Ru6PtPd (Fm-3m)
functional: AM05
DOS near EF (about ±0.2 eV): 1.081 states/eV per atom

intermetallic Ti2Sn (P63/mmc)
functional: N12
volume: 17.7 Å^3/atom
experiment: volume 17.81 Å³/atom (diffraction)

intermetallic Ti3NbCo4 (R-3m)
functional: PET-OMat-S (machine-learned potential)
volume: 13.5 Å^3/atom

lead tin sulfide Pb3SnS4 (P-1), C2/m order with 42% unlike pairs
functional: HSE06
unit-cell parameter a: 4.193 Å
lattice parameter b: 7.262 Å
unit cell dimension c: 7.264 Å
calculated density: 6.917 g cm⁻³
mean nearest-neighbour distance: 2.939 Å